DFT results

Within LDA, L10 CuNi (-0.5% [110] uniaxial strain) is found to have a computed E_g of 0.00 eV.

Within r²SCAN0, the scandium aluminum nitride ScAlN2 in No. 187 is found to have a computed E_g of 3.87 eV.

Within PBE, the Mn-Co compound MnCo7 in No. 35 (+3% [100] uniaxial strain) is found to have a computed E_g of 0.00 eV.

Within LDA, the hafnium niobium aluminum carbide Hf3Nb3Al2C4 in No. 164 is found to have a computed E_g of 0.00 eV.

Sb2Te3 in No. 166 (P = 4 GPa) was studied in PBE0, where its computed E_g equals 0.31 eV. When Sb2Te3 (rhombohedral, R-3m) at ambient pressure is measured, the band gap is 0.3 eV.

the lithium tantalum niobium oxide Li2TaNbO6 in No. 146 (P = 8 GPa) was studied in PBEsol0, where its computed E_g equals 5.92 eV.

Within r²SCAN+rVV10, the scandium bismuth iron oxide ScBi2FeO6 in No. 146 (remark: not the ground state) is found to have a computed E_g of 1.95 eV.

Within HSE06, Y2O3 in P6/mmm is found to have a computed E_g of 3.33 eV. Experiment gives Y2O3 (Ia-3) a band gap of 5.6 eV (approximate).

the hafnium molybdenum nitride HfMoN2 in No. 58 ([010] axis strained by +1%, remaining dimensions unchanged) was studied in PBE, where its computed E_g equals 0.00 eV.

Within LDA (VWN), W3Nb3PtAg in Pmmm is found to have a computed E_g of 0.00 eV.

Within HSE06@PBE, the indium gallium sulfide InGaS2 in No. 187 (-2.4% [0001] uniaxial strain) is found to have a computed E_g of 1.60 eV.

Zr4Si3Ge in P2/m was studied in PW91, where its computed E_g equals 0.00 eV.

Within PW91, a sheet of CPH6F (remark: doubtful) is found to have a computed E_g of 4.74 eV.

the gallium aluminum tungsten oxide GaAlWO6 in No. 113 (-0.5% (001) biaxial strain) was studied in PBE, where its computed E_g equals 1.33 eV.

Within PBEsol, ZrNbO4 in P-4m2 (+1.5% biaxial strain in the (001) plane, other dimensions held) is found to have a computed E_g of 0.00 eV.

Within r2SCAN, In2TeS in No. 46 (P = 4 GPa) is found to have a computed E_g of 0.00 eV.

Within r²SCAN+D3(BJ), Ga4SeS3 in No. 156 (+0.5% (0001) biaxial strain) is found to have a computed E_g of 1.74 eV.

K2PdC2 in P-3m1 was studied in LDA, where its computed E_g equals 1.35 eV. Experimentally, K2PdC2 (P-3m1) has an optical gap of 2.55 eV (at the absorption edge's inflection point, at an unstated temperature, by diffuse reflectance, on a powder).

2H-AlP was studied in PBE0, where its computed E_g equals 3.38 eV. Experiment gives AlP (F-43m) a band gap of 2.45 eV (300 K, indirect).

Al2SbP in R3m was studied in HSE06, where its computed E_g equals 1.11 eV.

Within r2SCAN, the palladium selenide Pd4Se in No. 114 (constrained to the Pd4S lattice) is found to have a computed E_g of 0.00 eV. When unstrained Pd4Se (P-421c) is measured, the band gap is 0 eV (a metal, no gap).

Within HSE06@PBE, the lithium hafnium oxide Li8HfO6 in No. 148 (+2% (0001) biaxial strain) is found to have a computed E_g of 6.89 eV.

Cd3HgTe4 in Pm (+3% uniaxial strain along [010]) was studied in HSE06@PBE, where its computed E_g equals 0.78 eV. Experimentally, Cd0.75Hg0.25Te (alloy, F-43m) has an optical gap of 1.03 eV (film, electrodeposited, annealed at 300 C, optical absorption).

half-Heusler NiHfSi (-1.5% (001) biaxial strain) was studied in PBE, where its computed E_g equals 0.63 eV.